Calculations on CsTaN2 [I-42d, no. 122] with r²SCANh yield a calculated smallest direct band-gap energy Eg,dir of 3.27 eV, a calculated density of 6.70 g/cm^3 and an energy above the convex hull of competing phases of -248 meV per atom. Experimentally, CsTaN2 (Fd-3m) has a band gap of 2.2 eV (powder, diffuse reflectance).